Simulation summary

Crystal & Space group & Case & Functional & Remark & Calculated energy gap [eV] & lab value \\
\hline
Ti3PtS3Se5 & P3m1 & - & HSE & - & 0.00 & - \\
Cs2Rb2AuBr3 & Cmmm & - & PBE0 & - & 4.64 & - \\
orthorhombic ordered Sc$_{0.4}$Ga$_{0.6}$N & Imm2, no. 44 & - & DD-r2SCANH & - & 4.06 & - \\
orthorhombic ordered Mg$_{0.4}$Cd$_{0.4}$Hg$_{0.2}$Te & Imm2, no. 44 & +1.6% (100) biaxial strain & r2SCAN+SOC & - & 1.10 & - \\
orthorhombic PdWNbZr & Immm, no. 71 & - & HSE & - & 0.00 & - \\
monoclinic ordered Hg$_{0.8}$Zn$_{0.2}$S$_{0.2}$Te$_{0.8}$ & Cm, no. 8 & - & HSE & - & 0.22 & - \\
Au3Cd2 & I4/mmm & - & r2SCAN+SOC & - & 0.00 & - \\
wurtzite SiC & - & +2.4% (11$\bar{2}$0) biaxial strain & r2SCAN+D4 & - & 2.48 & unstrained SiC (2H, P63mc): band gap 3.3 eV (indirect) \\
trigonal PtSn$_3$S$_6$Se$_2$ & P3m1, no. 156 & - & rVV10 & doubtful: the gap is so narrow that the bands may be crossed or inverted & 0.14 & - \\
γ-GeTe & Pnma & +3% biaxial strain in the (001) plane & rVV10 & - & 0.78 & unstrained GeTe (amorphous): optical gap 0.7 eV (amorphous) \\
rhombohedral LuNaS$_2$ & R$\bar{3}$m, no. 166 & - & HSE & - & 3.27 & - \\
monoclinic SrOCl & C2/m, no. 12 & using the CaOCl cell parameters & DD-r2SCANH & - & 7.18 & - \\
tetragonal ordered Ba$_{0.75}$Sr$_{0.25}$ & I4/mmm, no. 139 & - & HSE & - & 0.00 & - \\
orthorhombic AlB$_4$N$_5$ & Imm2, no. 44 & - & MN15 & - & 6.39 & - \\
Zn2SeTe & Pmm2 & - & HSE & - & 2.01 & ZnSe0.5Te0.5 (alloy, F-43m): band gap 2.3 eV \\
rhombohedral ordered InP$_{0.2}$Sb$_{0.8}$ & R3m, no. 160 & - & HSEsol & - & 0.00 & - \\
Ba2SrIn2 & P-3m1 & - & r²SCAN & - & 0.00 & - \\
rhombohedral ordered Sr$_{0.5}$Ca$_{0.5}$Te & R$\bar{3}$m, no. 166 & - & HSE & - & 2.39 & - \\
Be2Pb5S4Se3 & R3m & - & BEEF-vdW & - & 0.00 & - \\
monoclinic ZnBeSi$_2$Sb$_2$P$_2$ & C2, no. 5 & - & LC-ωPBE & - & 5.12 & - \\
orthorhombic ordered CsPbICl$_{1.5}$Br$_{0.5}$ & Amm2, no. 38 & - & r2SCAN+rVV10 & - & 2.09 & - \\
WZ InP & - & shear strain of +4.5% between the [11$\bar{2}$0] and [0001] directions & DD-PBE0 & - & 1.14 & InP (P63mc): band gap 1.42 eV (nanostructure, 300 K, photoluminescence) \\
tetragonal AgAu$_5$ & P4/mmm, no. 123 & using the Au$_5$Cu cell parameters & r2SCAN+rVV10 & - & 0.00 & - \\
cubic GaAg$_4$Y & F$\bar{4}$3m, no. 216 & - & DFT-LDA & - & 0.00 & - \\
trigonal HfSi$_2$C$_3$ & P3m1, no. 156 & - & HSE12s & - & 1.66 & - \\
triclinic Ge$_3$Se$_2$S & P$\bar{1}$, no. 2 & - & HSE & - & 0.32 & - \\
trigonal ordered Rb$_{0.5}$K$_{1.5}$NaP & P3m1, no. 156 & - & LC-ωPBE & - & 5.24 & - \\
orthorhombic SiGe$_2$S$_6$ & Fdd2, no. 43 & - & HSE & - & 3.51 & - \\
hexagonal VZrN$_2$ & P$\bar{6}$, no. 174 & - & r²SCAN & - & 0.00 & - \\
alpha-rhombohedral B & - & -2.4% (0001) biaxial strain & HSE & - & 1.63 & unstrained B (phase not stated): band gap 1.55 eV (298 K) \\
triclinic Al$_2$SeSBr$_2$ & P$\bar{1}$, no. 2 & using the Al$_2$SeSCl$_2$ cell parameters & HSE06+D3 & - & 4.28 & - \\
cubic Ag$_4$PdCa & F$\bar{4}$3m, no. 216 & -0.5% (111) biaxial strain & HSE & - & 0.00 & - \\